Simulation summary

Formula, Symmetry, System, Method, Remark, ω_max(Γ) [cm⁻¹], observed
CuZn7C2, P4/mmm, -, PET-OMat-S (machine-learned potential), without LO-TO splitting, 654, -
nickel oxide (NiO2), -, "isolated sheet, +1.5% in-plane biaxial strain", WC, without LO-TO splitting, 643, -
WMoSe2Te2, "P-6m2, #187", under biaxial strain of -2.25% in the (0001) plane, PBE+D3(BJ), without LO-TO splitting, 344, -
MgSiN2, "P3m1, #156", 12 GPa, PW91, without LO-TO splitting, 1074, "MgSiN2 (wurtzite-derived orthorhombic, Pna21) at ambient pressure: highest zone-centre phonon = 1026 cm⁻¹ (powder, Raman)"
4H-SiC, "P63mc, #186", under biaxial strain of +0.75% in the (0001) plane, MEAM (force field), without LO-TO splitting, 1196, "unstrained SiC (3C (zinc blende), F-43m): highest zone-centre phonon = 797.5 cm⁻¹ (292 K, FTIR reflectance)"
rock-salt ZrN, Fm-3m, -1% biaxial strain in the (001) plane, PET-MAD-S 1.6 (machine-learned potential), without LO-TO splitting, 499, -
zinc blende AlN, -, "uniaxially strained by +1.5% along [111], zero transverse strain", PBE, without LO-TO splitting, 633, "AlN (F-43m): highest zone-centre phonon = 646 cm⁻¹ (film, infrared spectroscopic ellipsometry)"
potassium lead arsenide (K2PbAs2), "Ibam, #72", -, PBE, without LO-TO splitting, 183, -
platinum sulfide (PtS2), -, isolated sheet, GFN1-xTB (tight binding), without LO-TO splitting, 325, -
tetragonal PbTiO3, "P4mm, #99", "uniaxially strained by +1.6% along [110], zero transverse strain", PBEsol, without LO-TO splitting, 657, "unstrained PbTiO3 (tetragonal, P4mm): highest zone-centre phonon = 794 cm⁻¹ (single crystal, A1(LO3) mode, Raman)"
SnSi5C6, P3m1, -, MACE-MPA-0 (machine-learned potential), without LO-TO splitting, 841, -
Ti3CN2, "C2/m, #12", -, PET-OMat-S (machine-learned potential), without LO-TO splitting, 683, -
yttrium scandium gallium nitride (YScGaN3), "Imm2, #44", -, MACE-MPA-0+D3(BJ) (machine-learned potential), without LO-TO splitting, 568, -
magnesium zinc oxide (Mg3ZnO4), "Pm-3m, #221", -, PBEsol, without LO-TO splitting, 517, -
SnSiO4, "Cmmm, #65", sheared by +6.75% between the [001] and [010] axes, PBEsol, without LO-TO splitting, 828, -
titanium tin nitride (Ti5SnN6), "C2/m, #12", -, PET-MAD-S 1.6 (machine-learned potential), without LO-TO splitting, 673, -
lithium tantalum niobium oxide (Li2TaNbO6), "P4/mmm, #123", -, MACE-MPA-0 (machine-learned potential), without LO-TO splitting, 895, -
intermetallic GdHgPb, "P63/mmc, #194", -, PET-OMat-S (machine-learned potential), without LO-TO splitting, 112, -
WMo3S5Se3, "Pm, #6", sheared by +2.25% between the [010] and [001] axes, GFN1-xTB (tight binding), doubtful: it relaxed to a cell whose proportions differ from the given one's by over 8%; without LO-TO splitting, 404, -
hexagonal Na3Sb, "P63/mmc, #194", +1.6% biaxial (0001) strain at constant perpendicular cell length, RPBE, without LO-TO splitting, 190, -
magnesium indium gallium oxide (MgInGaO4), "R3m, #160", lattice fixed to that of CdInGaO4, SevenNet-l3i5+D3(BJ) (machine-learned potential), without LO-TO splitting, 523, -
WC-type VC, -, under biaxial strain of +1% in the (0001) plane, r2SCAN, without LO-TO splitting, 507, -
hafnium titanium boride (HfTiB2), "R-3m, #166", -, PBE, without LO-TO splitting, 510, -
BAl3N4, "Pmm2, #25", -, PBE, without LO-TO splitting, 881, -
trigonal Te, "P3221, #154", "uniaxially strained by +3.6% along [0001], zero transverse strain", r2SCAN, without LO-TO splitting, 138, "unstrained Te (P3121): highest zone-centre phonon = 141.2 cm⁻¹ (powder, Raman)"
ferroelectric NaNO2, -, "ε_[001] = +1.6%, uniaxial", BLYP+D3(BJ), without LO-TO splitting, 1261, "unstrained NaNO2 (Imm2): highest zone-centre phonon = 1327 cm⁻¹ (powder, Raman)"
Sn2GeSiO8, "P2/m, #10", -, PBEsol, without LO-TO splitting, 837, -
CsInS2, I4/mcm, -, r2SCAN, without LO-TO splitting, 331, -
intermetallic Li2Au, "I4/mcm, #140", -, LDA, without LO-TO splitting, 379, -
Zr3GeO8, "P4/mmm, #123", -, SevenNet-l3i5 (machine-learned potential), without LO-TO splitting, 669, -
intermetallic Ta2Mo, "Fmmm, #69", -, PET-OMAD-S (machine-learned potential), without LO-TO splitting, 194, -
chalcopyrite AgAlSe2, I-42d, -, PBE, without LO-TO splitting, 343, -